{"formula": "orthorhombic AgInPtO4", "sg": "Imma, No. 74", "xc": "r2SCAN", "lattice parameter a [Å]": 6.289, "cell parameter along the b axis [Å]": 6.557, "cell parameter along the c axis [Å]": 9.161}
{"formula": "monoclinic Cs2BaCdHgS4", "sg": "Cm, No. 8", "xc": "PBEsol", "remark": "doubtful", "direction-averaged hole mass mh (harmonic mean) [m₀]": 1.494}
{"formula": "H4Al2Si2O9", "sg": "P1", "case": "sheet, 1 layer", "xc": "HSEsol", "remark": "doubtful", "electron affinity [eV]": 3.83}
{"formula": "rhombohedral LiSbO3", "sg": "R-3c, No. 167", "case": "(11-20) facet, 5.2 Å thick film", "xc": "HISS", "VBM depth below vacuum [eV]": 9.04}
{"formula": "CoAg2Cu3", "sg": "P-3m1", "xc": "HSE12s", "calculated Eg [eV]": 0.00}
{"formula": "monoclinic Sr5Si4", "sg": "C2/m, No. 12", "xc": "HSE06", "near-Fermi-level density of states (DOS, window half-width ≈ 0.2 eV) [states/eV per atom]": 0.265}
{"formula": "orthorhombic Hf3Pt2PdZnIn2", "sg": "Amm2, No. 38", "case": "(010) facet, 6.4 Å thick film", "xc": "vdW-DF-cx", "near-Fermi-level density of states (DOS, window half-width ≈ 0.2 eV) [states/eV per atom]": 1.069}
{"formula": "trigonal Zr2C", "sg": "P-3m1, No. 164", "xc": "HSE06", "near-Fermi-level density of states (DOS, window half-width ≈ 0.4 eV) [states/eV per atom]": 0.535}
{"formula": "tetragonal GaSb", "sg": "P4_2/mnm, No. 136", "case": "(001) facet, 8.7 Å thick film", "xc": "r2SCAN", "surface formation energy [J/m²]": 0.46}
{"formula": "Cs2CeCl6", "sg": "Fm-3m", "case": "(111) surface, 12.2 Å film", "xc": "HSE06", "calculated Eg [eV]": 3.52}
{"formula": "tetragonal PtNi2Ga", "sg": "I-4m2, No. 119", "case": "(100) facet, 7.5 Å thick film", "xc": "HISS", "work function [eV]": 4.88}
{"formula": "tetragonal MnPd3Ga2", "sg": "P4/mmm, No. 123", "case": "(110) facet, 4.4 Å thick film", "xc": "HSE06", "magnetization M [μB/atom]": 0.78}
{"formula": "MgTe", "sg": "Fm-3m", "xc": "SCAN", "atomic volume [Å³ per atom]": 26.2, "expt.": "MgTe (P63mc): volume 33.00 Å³/atom (diffraction)"}
{"formula": "cubic CoNiZnGe", "sg": "F-43m, No. 216", "case": "(110) facet, 8.1 Å thick film", "xc": "PBEsol+DMFT", "largest long-lived d-shell local moment in the paramagnetic state [μB]": 0.381, "largest equal-time local magnetic moment of any d shell [μB]": 1.442, "QP mass enhancement": 1.563}
{"formula": "cubic KSrRhH6", "sg": "F-43m, No. 216", "xc": "PET-OMat-S (machine-learned potential)", "atomic volume [Å³ per atom]": 13.1}
{"formula": "tetragonal Ag4Al", "sg": "I4/m, No. 87", "case": "(110) facet, 9.0 Å thick film", "xc": "PBEsol", "surface formation energy [J/m²]": 1.29}